Computed values

Co2 Ni1 Pd1 (P4mm, no. 99)
functional: AM05
formation energy per atom: 0.04 eV atom⁻¹

Nb1 O6 Sc1 Sr2 (R-3, no. 148)
functional: HSE06
remark: without LO-TO splitting
ω_max(Γ): 836 1/cm

Hf2 Pt1 Se3 Te3 (Cm, no. 8), under uniaxial strain of -3% in the [010] direction, other dimensions fixed
functional: r2SCAN+D3(BJ)
frequency of the lowest Γ-point optical mode (negative values denote imaginary frequencies): 43.64 1/cm

Si2S3O (C2), +3% biaxial strain in the (010) plane
functional: PBEsol
remark: without LO-TO splitting
ω_max(Γ): 914 1/cm

ordered ZnS0.5Se0.5 (R3m, no. 160), -1% equibiaxial strain in (0001)
functional: r2SCAN-L
calculated smallest valence-to-conduction band gap at the same k-point: 1.758 eV

Li2AcGaSe3S (Cm)
functional: HSE06
calculated band gap Eg: 2.89 eV

Be5 Sc1 (P6/mmm, no. 191)
functional: PET-OMAD-S (machine-learned potential)
formation energy per atom: -0.20 eV atom⁻¹

Be3 Cd2 S2 Te3 (R3m, no. 160)
functional: PBEsol
formation energy per atom: -0.40 eV atom⁻¹

moissanite-6H (carborundum), +3% equibiaxial strain in (11-20)
functional: GFN1-xTB (tight binding)
elastic strain energy: 27.62 meV per atom
average in-plane stress (σxx + σyy)/2 (tensile > 0): 12.59 GPa

2H-tungsten(IV) selenide
functional: rev-vdW-DF2
calculated band gap Eg: 0.96 eV
experiment: band gap = 1.2 eV (2H, bulk, indirect)

Mg4 N6 Nb1 Ta1 (C2, no. 5)
functional: PBEsol
formation energy per atom: -1.16 eV atom⁻¹

As2 Ca2 Sr1 (P-3m1, no. 164), -1.2% equibiaxial strain in (0001)
functional: r2SCAN+D3(BJ)-ATM
ε(0): 12.5

Zn3S2Te (I-4m2)
functional: PBEsol
formation energy per atom: -0.62 eV atom⁻¹

Pb3 S4 Sn1 (R-3m, no. 166)
functional: BEEF-vdW
calculated band gap Eg: 0.46 eV

Ba1 Hf1 O8 P2 (C2/m, no. 12), under uniaxial strain of +1.5% in the [001] direction, other dimensions fixed
functional: DD-PBE0+SOC
calculated band gap Eg: 8.63 eV

Al10 Ta1 W1 (P312, no. 149)
functional: SG4
calculated band gap Eg: 0.00 eV

Ag1 As2 Ga3 Se2 (P-4m2, no. 115), +2.4% biaxial strain parallel to (110), zero out-of-plane strain
functional: PBEsol
frequency of the lowest Γ-point optical mode (negative values denote imaginary frequencies): 37.12 1/cm

Bi2 Pd1 Pt2 (R-3m, no. 166), -2% equibiaxial strain in (0001)
functional: r2SCAN
cell volume per atom: 21.0 A^3/atom

As2 In4 P1 Sb1 (P-4m2, no. 115)
functional: r2SCAN
cell volume per atom: 29.3 A^3/atom

diindium sulfide (P-3m1, no. 164)
functional: r2SCAN
remark: without LO-TO splitting
ω_max(Γ): 127 1/cm

Au1 I2 Rb3 (Immm, no. 71)
functional: DD-r2SCANH
calculated band gap Eg: 5.19 eV

Au5Se (P-62m)
functional: PBEsol
K0: 150 GPa

C2 Si1 Ti1 (P6_3mc, no. 186), with the lattice vectors of HfSiC2
functional: HSE06
calculated band gap Eg: 1.80 eV

As2 Ca1 K2 Mg1 (P-4m2, no. 115)
functional: r2SCAN
cell length a: 4.804 Å
c-axis lattice parameter: 7.763 Å
density: 2.710 g cm⁻³
mean NN distance: 3.031 Å

gallium monoarsenide
functional: r2SCAN
remark: doubtful: the result may have an error that comes from the set-up or the analysis; without LO-TO splitting
ω_max(Γ): 265 1/cm
experiment: highest zone-centre phonon = 269 cm⁻¹ (far-infrared ellipsometry)

Pb1 V5 (Cmmm, no. 65)
functional: LDA
remark: doubtful: it includes the strain energy of another functional's geometry
formation energy per atom: 0.15 eV atom⁻¹

2H-vanadium(IV) telluride (P6_3/mmc, no. 194)
functional: SCAN
net magnetization: 0.33 μB/atom

Cu4 Ge1 S8 Si1 Zn2 (Pm, no. 6)
functional: SevenNet-l3i5 (machine-learned potential)
frequency of the lowest Γ-point optical mode (negative values denote imaginary frequencies): 59.19 1/cm

CsHO (Cmc21), -3% biaxial strain in the (001) plane
functional: LDA
elastic strain energy: 4.828 meV per atom
average in-plane stress (σxx + σyy)/2 (tensile > 0): -1.625 GPa

As5 Ga3 In3 N1 (Pmm2, no. 25)
functional: r2SCAN
N(E) within ~0.4 eV of EF: 0.044 states/eV per atom

Au1 In4 Pd1 (P4/mmm, no. 123)
functional: HSE06
remark: doubtful: it includes the strain energy of another functional's geometry
formation energy per atom: -0.41 eV atom⁻¹

Al2 As3 In2 Sb1 (R3m, no. 160), ε_[1-100] = +2%, uniaxial
functional: PET-OMat-S (machine-learned potential)
remark: without LO-TO splitting
ω_max(Γ): 340 1/cm